Calculated properties

In experiments on VFe2Si (Fm-3m), the volume is 11.15 Å³/atom (diffraction). When Heusler VFe2Si is calculated with r²SCAN, the mean atomic volume is 11.2 A^3/atom.